DFT results

Formula & Symmetry & Case & experimental value & Theory & Atomic volume [Å^3/atom] \\
\hline
PtNa2 & No. 194 & (10-10)-plane biaxial strain: +1% & - & DFT-LDA & 19.4 \\
AgVO3 & Fd-3m & - & AgVO3 (C2/c): volume = 14.08 Å³/atom (diffraction) & PET-MAD-S 1.6+D3(BJ) (machine-learned potential) & 11.8 \\
Ge3Si3N8 & P3 & +2% biaxial strain in the (11-20) plane & - & GGA-PBEsol & 11.9 \\
PbSnO2 & No. 8 & - & - & DFT-LDA & 17.4 \\
ZrPbS & P4/nmm & - & - & GGA-PBEsol & 21.4 \\
antifluorite Li2Te & No. 225 & at p = 2 GPa & Li2Te (Fm-3m) at ambient pressure: volume = 22.93 Å³/atom (diffraction) & RPBE & 22.3 \\
Ta2O5 & No. 65 & - & Ta2O5 (Pmmm): volume = 12.73 Å³/atom (diffraction) & PET-OMAD-S (machine-learned potential) & 13.8 \\
Mg3CTe & No. 221 & (001)-plane biaxial strain: +1.6% & - & PBEsol+D3(BJ) & 17.8 \\